rhombohedral TaVCSi in R3m by r2SCAN -> average DOS within approximately ±0.2 eV of the Fermi level 0.884 states/eV per atom, average Fermi velocity 3.557 10⁵ m/s
hexagonal MoP in P6̄m2, ε_biax = -2% in the (0001) plane by WC -> calculated E_g 0.00 eV; vs measured: unstrained MoP (P-6m2): band gap = 0 eV (a metal, no gap)
tetragonal Al₃CuNi₃Pt in P4mm by PBE -> atomic volume 12.5 Å³ per atom
MoWO₆, 2D slab, isotropic in-plane strain of -1% by r2SCAN -> reciprocal of the direction-averaged inverse hole effective mass 1.154 mₑ, strain energy 2.913 meV atom⁻¹, average in-plane stress (tensile positive) -2.405 N/m
orthorhombic NiLi₂F₄ in Imma by PBE+U -> unit cell dimension a 5.848 Å, cell length b 6.006 Å, c 8.371 Å
tetragonal SiO₂ in I4̄ by Tersoff (force field) -> atomic volume 16.7 Å³ per atom; vs measured: SiO2 (P3121): volume = 12.62 Å³/atom (diffraction)
tetragonal ZnNa₂ in I4/mcm by PBE -> lowest Γ-point phonon frequency excluding acoustic modes (imaginary reported as negative) 55.98 cm⁻¹
bcc Fe in Im3̄m by TPSS -> net magnetization 2.37 Bohr magnetons per atom; vs measured: saturation moment per atom = 2.2 μB (bcc)
trigonal Sn₃SeTe₂ in P3̄m1 by r2SCAN -> atomic volume 30.4 Å³ per atom
half-Heusler NiHfSi by HSE06 -> calculated E_g 0.89 eV
As2S3, sheet by PBEsol -> calculated E_g 2.14 eV
CuPt-ordered GaInSb₂ in R3m by PBE (remark: doubtful: it includes the strain energy of another functional's geometry) -> total-energy difference E − E_P3m1 -11.64 meV atom⁻¹
GeSb2Te4, sheet by HSEsol -> calculated smallest valence-to-conduction band gap at the same k-point 1.094 eV
rhombohedral Cr₄CaS₈ in R3̄m, ferromagnetic (101̄0) sheets with alternating magnetization by HSEsol -> calculated E_g 0.00 eV
orthorhombic GaWMg₁₄ in Amm2 by PET-OMat-S (machine-learned potential) -> atomic volume 20.9 Å³ per atom
tetragonal TiHfN₂ in P4/mmm, [100]–[001] shear strain: +1.2% by LDA -> average DOS within approximately ±0.2 eV of the Fermi level 0.381 states/eV per atom, average Fermi velocity 7.795 10⁵ m/s, strain energy 0.606 meV atom⁻¹, shear stress σ_s 1.678 GPa
trigonal ZnCd₂S₂Se in P3m1 by PBEsol -> atomic volume 24.0 Å³ per atom
CaLa2ZrO6 in P21/c by HSE06@PBE -> calculated smallest valence-to-conduction band gap at the same k-point 5.201 eV
IrPdNi2Si4 in Pm by SevenNet-l3i5 (machine-learned potential) -> E_form -0.56 eV atom⁻¹
hexagonal ScTlS₂ in P6₃/mmc, ε_biax = +2% in the (0001) plane by PBEsol (remark: without LO-TO splitting) -> highest phonon wavenumber at q = 0 (without LO–TO splitting) 343 cm⁻¹
trigonal Mn₂Sb₂O₅ in P3̄m1 by optB88-vdW -> net magnetization 1.11 Bohr magnetons per atom
Sc2GaN3 in P-3m1, -2.25% biaxial strain in the (0001) plane by vdW-DF-C09 (remark: without LO-TO splitting) -> highest phonon wavenumber at q = 0 (without LO–TO splitting) 682 cm⁻¹
monoclinic ZnCdMg₂O₄ in Pm, under biaxial strain of +2% in the (001) plane, other dimensions fixed by PBE0@PBE -> calculated smallest valence-to-conduction band gap at the same k-point 3.433 eV
S in P3221 by LDA (remark: doubtful: it relaxed to a cell whose proportions differ from the given one's by over 8%) -> atomic volume 21.1 Å³ per atom; vs measured: S (Fddd): volume = 26.15 Å³/atom (293 K, diffraction)
GeSi3 in P-4m2, -3% biaxial strain in the (001) plane by PBE -> strain energy 19.89 meV atom⁻¹, ⟨σ_∥⟩ (tension positive) -5.196 GPa
CdHgTe2 in P3m1, +0.5% uniaxial strain along [11-20] by PET-OMAD-S (machine-learned potential) (remark: without LO-TO splitting) -> highest phonon wavenumber at q = 0 (without LO–TO splitting) 142 cm⁻¹
rocksalt CrN by WC (remark: not the ground state) -> net magnetization 0.94 Bohr magnetons per atom
AgInO2 in P4/mmm by r2SCAN+D3(BJ) -> E_form -0.69 eV atom⁻¹
orthorhombic MoIrO₄ in Cmmm, under 20 GPa pressure by r2SCAN+rVV10 (remark: not the ground state) -> net magnetization 0.18 Bohr magnetons per atom
tetragonal Ru₂LaKO₆ in P4/mmm by PBE -> volumetric mass density 6.376 g cm⁻³, average nearest-neighbor distance ⟨d_NN⟩ 2.118 Å, unit cell dimension a 4.002 Å, c 7.742 Å, average of the 12 shortest interatomic distances from the K site 2.907 Å
tetragonal SnCuO₂ in P4mm by LDA -> E_form -0.92 eV atom⁻¹
Cu3Au-type Cu₃Pt by PBE -> atomic volume 13.0 Å³ per atom